DFT results

hexagonal WO3 (P6/mmm), +1.12% shear strain between [1-100] and [0001]; r2SCAN; computed minimum direct band gap 1.732 eV [observed: unstrained WO3 (P21/c): smallest direct gap 3.5 eV (direct optical gap, photoelectrochemical)]
C6H6F8O6 (C2/c, monoclinic); DD-r²SCANH; computed minimum direct band gap 9.994 eV
Li2CdSiS2Se2 (Fmm2, orthorhombic); HSE06; computed minimum direct band gap 3.201 eV
Bi3SbSe2Te4 (Pm, monoclinic), (010) biaxial strain, ε = +1%; r²SCAN+D3(BJ); computed minimum direct band gap 0.496 eV
Sc2CI2 (P-3m1, trigonal), (0001) biaxial strain, ε = -1.5%; HSE06+D3; computed minimum direct band gap 1.879 eV; strain energy 6.403 meV/atom; mean in-plane stress σ_∥ (positive = tensile) -3.078 GPa
Sn2Ge3Se2Te3 (Imm2, orthorhombic), +1.5% uniaxial strain parallel to [001]; r²SCANh; computed minimum direct band gap 0.471 eV
CaAl2S4 (calcium thioaluminate) (I422, tetragonal), +1.6% uniaxial strain parallel to [100]; PBEsol; computed minimum direct band gap 3.570 eV [observed: unstrained CaAl2S4 (Fddd): band gap 4.63 eV (single crystal, 300 K, optical energy gap)]
C9H7N3OTe (P-1); LDA; computed minimum direct band gap 1.761 eV
C8O4Te2 (Pnnm, orthorhombic), (001) biaxial strain, ε = +3%; vdW-DF3-opt1; computed minimum direct band gap 0.950 eV
InAl2P2As (Imm2, orthorhombic); mTASK; computed minimum direct band gap 2.593 eV
Cs3NaSe4 (Immm, orthorhombic); PBEsol; computed minimum direct band gap 0.947 eV
ZnPbSeTe (P3m1, trigonal), at the lattice parameters of ZnHgSeTe; PBE0; computed minimum direct band gap 1.552 eV
Sn3Cl2Br4 (P-3m1); r²SCAN+rVV10; computed minimum direct band gap 2.427 eV
Hg3Zn2S5 (I-4m2, tetragonal), +1% uniaxial strain parallel to [001]; HSE06; computed minimum direct band gap 1.255 eV; strain energy 0.285 meV/atom; uniaxial stress (+ tensile, − compressive) 0.393 GPa
C4H10O (P1), at 6 GPa; SCC-DFTB+LJ (tight binding); computed minimum direct band gap 10.88 eV
triclinic magnesium pyrovanadate, +0.5% uniaxial strain parallel to [010]; r²SCAN+rVV10; computed minimum direct band gap 3.107 eV
Bi3AlO6 (R3, rhombohedral), under an applied pressure of 9 GPa; B3LYP; computed minimum direct band gap 3.376 eV
anorpiment (arsenious sulfide) (P-1, triclinic); LDA; computed minimum direct band gap 1.887 eV [observed: As2S3 (phase not stated): smallest direct gap 2.9 eV (single crystal, optical absorption and reflectivity)]
Ca4MgTe4S (Immm, orthorhombic); r2SCAN; computed minimum direct band gap 2.141 eV
Pb4CdS4Te (I4/m), +1% uniaxial strain along [100]; HSE06; computed minimum direct band gap 1.510 eV; strain energy 0.476 meV/atom; uniaxial stress (+ tensile, − compressive) 0.615 GPa
Ca3SrTa2O9 (P-3m1); LDA; computed minimum direct band gap 3.046 eV
CdSnSTe (P21/m, monoclinic), at the lattice parameters of PbSnSTe; WC (remark: doubtful: the gap is so narrow that the bands may be crossed or inverted); computed minimum direct band gap 0.160 eV
Y4SiO8 (C2/m), at 6 GPa; HSE06@PBE; computed minimum direct band gap 5.442 eV
CuAl3P2S2 (P-4m2, tetragonal); LDA; computed minimum direct band gap 1.264 eV